Simulation summary

Formula, Space group, Theory, Average volume per atom [Å^3/atom], expt.
Ni3Sb, P63/mmc, r2SCAN, 12.6, Ni3Sb (Pmmn): volume 13.02 Å³/atom (diffraction)